First-principles data

| formula | space group | system | observed | method | remark | result |
|---|---|---|---|---|---|---|
| NaCl-type tin(II) sulfide | - | - | volume 24.39 Å³/atom (diffraction) | DFT (PBE) | - | average volume per atom 25.4 Å^3/atom |
| ordered In₀.₅Al₀.₅N | P3m1 | -0.8% equibiaxial strain in (0001) | - | DFT (PBEsol) | - | E_strain 1.759 meV per atom; average in-plane stress (σxx + σyy)/2 (tensile > 0) -2.609 GPa |
| ordered Mg₀.₅Zn₀.₅O | P3m1 | +0.5% equibiaxial strain in (0001) | Mg0.5Zn0.5O (alloy, P63mc): band gap 4.5 eV (film) | HSE06@PBE | - | calculated band gap 3.29 eV |
| ThCr2Si2-type BaRu2As2 | I4/mmm | -2.25% biaxial strain in the (001) plane | - | DFT (PBE) | - | strain along the (001) plane normal 3.063 % |
| SnPb₃TeSe₃ | Cm | - | - | DFT (PBEsol) | - | VRH shear modulus G 24.04 GPa; polycrystalline Young's modulus (Hill) 60.68 GPa; Poisson's ratio (Voigt–Reuss–Hill average) 0.262; longitudinal wave speed cL in a polycrystal 3.142 km s⁻¹; polycrystalline transverse sound velocity 1.784 km s⁻¹; Debye temperature derived from elastic moduli 189.3 K |
| MnZnO₂ | I4₁/amd | - | - | DFT (PBE) | - | N(E) within ~0.2 eV of EF 0.083 states/eV per atom; spin polarization near the Fermi level 66.48 %; largest single-site spin moment (m_max) 4.342 μ_B |
| ordered Hf₀.₄Zr₀.₆O₂ | R-3m | under biaxial strain of +3% in the (0001) plane, other dimensions fixed | - | DFT (PBEsol) | - | average nearest-neighbor distance 2.196 Å; smallest first-neighbour distance of oxygen 2.174 Å; maximum first-shell bond length around oxygen 2.245 Å |
| C15 LaNi2 | Fd-3m | -4.5% biaxial strain in the (001) plane, other dimensions held | - | PET-OMAD-S (machine-learned potential) | - | E_strain 53.46 meV per atom; average in-plane stress (σxx + σyy)/2 (tensile > 0) -13.57 GPa |
| SnSSe | P3m1 | P3m1 ordering, 10% unlike pairs | - | DFT (LDA) | doubtful: it includes the strain energy of another functional's geometry | energy difference ΔE with respect to the P3m1 arrangement having 20% dissimilar-atom pairs -0.061 meV per atom |
| YScN2 | R-3m | - | - | DFT (PBEsol) | - | ΔE vs. Cm order -7.972 meV per atom |
| GaB₃SbN₃ | R3m | - | - | HSE03 | - | calculated direct band gap 4.011 eV |
| zinc-blende gallium(III) nitride | F-43m | - | band gap 3.3 eV (cubic) | TPSS | doubtful: the cell isn't fully relaxed | calculated band gap 1.56 eV |
| ordered InSb₀.₈As₀.₂ | Imm2 | - | - | PET-MAD-S 1.6 (machine-learned potential) | - | compression modulus 45 GPa |
| BC8 germanium | - | at 2.5 gigapascals | Ge (Fd-3m) at ambient pressure: volume 22.63 Å³/atom (298 K, diffraction) | GFN1-xTB (tight binding) | - | average volume per atom 21.8 Å^3/atom |
| CuCo2O4 | Fd-3m | - | - | DFT (PBE) | - | net spin moment 0.14 μB per atom |
| σ-nickel(II) pyrophosphate | - | - | - | DFT (PBEsol) | not the ground state | calculated band gap 0.93 eV |
| ordered CsCdCl₁.₅Br₁.₅ | P-6m2 | - | - | DFT (PBE) | - | calculated band gap 3.15 eV |
| InGa3O6 | Cm | -3% biaxial strain in the (010) plane, other dimensions held | - | DFT (LDA) | doubtful | harmonic mean of the directional hole effective masses 1.340 m₀ |
| MgZn₅O₆ | P3m1 | - | - | DFT (PBE) | - | harmonic mean of the directional hole effective masses 0.593 m₀ |
| TaPtS₄ | P2/m | at 2 gigapascals | - | PBE+D3(BJ) | - | N(E) within ~0.2 eV of EF 0.584 states/eV per atom |
| SrSnBr4 | P4/nmm | at 1 GPa | - | r2SCAN+rVV10 | - | harmonic mean of the directional hole effective masses 0.940 m₀ |
| WO₂Cl | P4/mmm | -0.8% equibiaxial strain in (001) | - | DFT (LDA) | - | calculated band gap 0.00 eV |
| TaNbC2 | Pmm2 | - | - | DFT (LDA) | - | N(E) within ~0.2 eV of EF 0.806 states/eV per atom; Fermi velocity averaged over the Fermi surface 3.558 10⁵ m/s |
| EuGa₂S₂Se₂ | Pm | +1.5% equibiaxial strain in (001) | - | DFT (PBE) | - | maximum first-shell bond length around selenium 2.484 Å; strain along the (001) plane normal -0.721 % |
| InGa₃Al₂P₂As₄ | P1 | P1 ordering, 43% unlike pairs | - | DFT (PBE) | doubtful: it includes the strain energy of another functional's geometry | energy difference ΔE with respect to the P1 arrangement having 50% dissimilar-atom pairs 4.257 meV per atom |
| Co₂Mn | I4/mcm | - | - | PET-OMat-S (machine-learned potential) | - | average volume per atom 11.1 Å^3/atom |
| AlGa3N2P2 | P3m1 | +1.6% biaxial strain in the (0001) plane | - | DFT (PBEsol) | - | calculated band gap 0.00 eV |
| YSc₂AlN₄ | I-4m2 | - | - | DFT (PBE) | - | calculated direct band gap 0.450 eV |
| TiMoCo6 | P-6m2 | +2.4% biaxial strain in the (0001) plane, other dimensions held | - | DFT (r2SCAN) | doubtful | E_strain 23.90 meV per atom |
| ordered MgS₀.₄Se₀.₄Te₀.₂ | I4mm | - | - | DFT (PBEsol) | - | calculated density 3.837 g/cm3; average nearest-neighbor distance 2.596 Å; lattice constant a 3.852 Å; c lattice constant 27.48 Å; average distance from the Mg site to its first coordination shell 2.719 Å |
| ScAlN2 | C2/m | - | - | DFT (r2SCAN) | - | static relative permittivity 48.0 |
| titania-II | - | +3% equibiaxial strain in (010) | unstrained TiO2 (phase not stated): refractive index 2.71 (polymorph); unstrained TiO2 (rutile, P42/mnm): electronic permittivity 7.37 (weighted mean over directions) | DFT (PBE) | - | average electronic part of the relative permittivity 7.777; mean long-wavelength refractive index 2.789 |